DFT results

We ran PBEsol on a (0001)-oriented surface of dhcp Co (space group P63/mmc) (9.9 Å thick) and found that its magnetization M is 1.60 μ_B/atom.
We ran PBEsol on C-site Ga (Ga_C) in LiC (space group Immm) (substitution level 1/16) (remark: doubtful) and found that its mean nearest-neighbor distance d_NN of the dopant site is 1.785 Å.
We ran HSE06@PBE on an atomically thin sheet of Ge2SSe (space group Pmc21) (1 ML) and found that its ionization potential (IP) is 4.98 eV. In experiments on Ge2SSe (alloy, Pnma), the ionisation energy is 5.6 eV (XPS).
We ran PBEsol on a (100)-oriented surface of MoVGe4 (space group P21/m) (12.6 Å thick) and found that its vacuum work function is 4.76 eV.
When SnSi6C7 (space group R3m) is calculated with PET-OMat-S (machine-learned potential), the second-order elastic constant C44 is 134.3 GPa.
When a (100)-oriented surface of CoB (space group Pnma) (12.7 Å thick) is calculated with PBE (remark: doubtful: it includes the strain energy of another functional's geometry), the surface formation energy is 3.04 J m-2.
When In2SeS (space group P63mc) is calculated with LDA, the theoretical electronic band gap is 0.42 eV.
When an atomically thin sheet of ZrSSe is calculated with r2SCAN, the EA is 5.21 eV.